{"compound": "Cr3Mn3Zn2C2", "space_group": "P-4m2", "system": "-0.75% biaxial strain in the (110) plane", "method": "r2SCAN+rVV10", "net magnetization [μB per atom]": 1.57}
{"compound": "Mo4S4Se3Te", "space_group": "Pm, #6", "method": "rev-vdW-DF2", "remark": "doubtful", "electron band mass [m_0]": 0.56}
{"compound": "InGa2AlSb4", "space_group": "Pm, #6", "method": "DFT-PBE", "⟨dNN⟩ (Sb site, 4-fold coordination) [Å]": 2.741}
{"compound": "hafnium nitride", "space_group": "P-6m2, #187", "method": "SevenNet-0 (machine-learned potential)", "average volume per atom [Å^3/atom]": 12.0, "experiment": "HfN (Fm-3m): volume = 11.53 Å³/atom (diffraction)"}
{"compound": "HfGeTiSiO8", "space_group": "I-4m2, #119", "system": "at 20 GPa", "method": "GLLB-SC", "calculated band gap [eV]": 4.14}
{"compound": "Co3Pd", "space_group": "P-6m2, #187", "method": "DFT-PBE", "formation energy [eV atom⁻¹]": 0.08}
{"compound": "AlGaO3", "space_group": "R3c, #161", "system": "+3.6% biaxial strain in the (0001) plane", "method": "WC", "electron band mass [m_0]": 0.30}
{"compound": "PdTeSe", "space_group": "P3m1", "system": "+1.5% biaxial strain in the (0001) plane", "method": "PBE+D3(BJ)", "density of electronic states g(E) within roughly 0.2 eV on either side of the Fermi level [states/eV per atom]": 0.457, "elastic strain energy [meV per atom]": 3.512, "half-trace of the in-plane stress tensor (compression negative) [GPa]": 1.768}
{"compound": "ScZrVMn", "space_group": "Pmmm, #47", "system": "+6.75% shear strain between [100] and [010]", "method": "DFT (LDA)", "remark": "not the ground state", "density of electronic states g(E) within roughly 0.2 eV on either side of the Fermi level [states/eV per atom]": 1.762, "mean carrier speed at the Fermi energy [10⁵ m/s]": 2.324, "electron spin polarization in an energy window around EF [%]": -17.49, "highest spin moment of any atom [Bohr magnetons]": 1.366}
{"compound": "Nb2S5", "space_group": "Pbam, #55", "method": "PET-MAD-S 1.6 (machine-learned potential)", "lowest ω_opt(Γ) (< 0 if imaginary) [1/cm]": -33.68}
{"compound": "RbCuMnN2", "space_group": "P-4m2, #115", "method": "vdW-DF-cx", "formation energy [eV atom⁻¹]": -0.15}
{"compound": "ScNbH2", "space_group": "Pmmm", "method": "DFT-PBEsol", "calculated band gap [eV]": 0.00}
{"compound": "CdHgBe2S4", "space_group": "P3m1, #156", "system": "-1.5% uniaxial strain along [0001]", "method": "DFT-PBEsol", "elastic strain energy [meV per atom]": 1.782, "σ (uniaxial, tension positive) [GPa]": -1.957}
{"compound": "AuCrO2", "space_group": "C2/m, #12", "method": "PBEsol+U", "harmonic mean of the directional hole effective masses [m_0]": 0.429, "highest spin moment of any atom [Bohr magnetons]": 2.934}
{"compound": "ScBSF4", "space_group": "F-43m, #216", "method": "DFT-PBEsol", "remark": "doubtful", "electron band mass [m_0]": 1.79}
{"compound": "patronite vanadium tetrasulfide", "space_group": "C2/c, #15", "method": "MACE-MPA-0 (machine-learned potential)", "remark": "doubtful: it includes the strain energy of another functional's geometry", "formation energy [eV atom⁻¹]": -0.53}
{"compound": "half-Heusler HfNiSi", "method": "DFT-HSE06", "calculated band gap [eV]": 0.92}
{"compound": "manganese titanate-I", "system": "-1% uniaxial strain along [0001]", "method": "MACE-MPA-0 (machine-learned potential)", "average volume per atom [Å^3/atom]": 11.4, "experiment": "unstrained MnTiO3 (R-3): volume = 10.89 Å³/atom (diffraction)"}
{"compound": "WMoS2Se2", "space_group": "P3m1", "system": "-1% biaxial strain in the (0001) plane", "method": "GLLB-SC", "harmonic mean of the directional hole effective masses [m_0]": 0.831}
{"compound": "La2InAl2Sb", "space_group": "Imm2, #44", "method": "PET-OMat-S (machine-learned potential)", "average volume per atom [Å^3/atom]": 27.2}
{"compound": "B4 zinc oxide", "system": "+2% uniaxial strain along [1-100], other dimensions held", "method": "Tersoff (force field)", "elastic strain energy [meV per atom]": 2.971, "σ (uniaxial, tension positive) [GPa]": 3.941}
{"compound": "VMoN2", "space_group": "P4/mmm, #123", "method": "RPBE", "remark": "doubtful: it includes the strain energy of another functional's geometry", "formation energy [eV atom⁻¹]": -0.51}
{"compound": "LiCuBr2", "space_group": "P-4m2", "system": "-0.75% biaxial strain in the (001) plane", "method": "PBE+D3(BJ)", "lowest ω_opt(Γ) (< 0 if imaginary) [1/cm]": 78.36, "⟨ε∞⟩": 4.060, "mean long-wavelength refractive index": 2.015}
{"compound": "Ti2SSe3", "space_group": "P3m1, #156", "method": "vdW-DF-C09", "average volume per atom [Å^3/atom]": 20.2}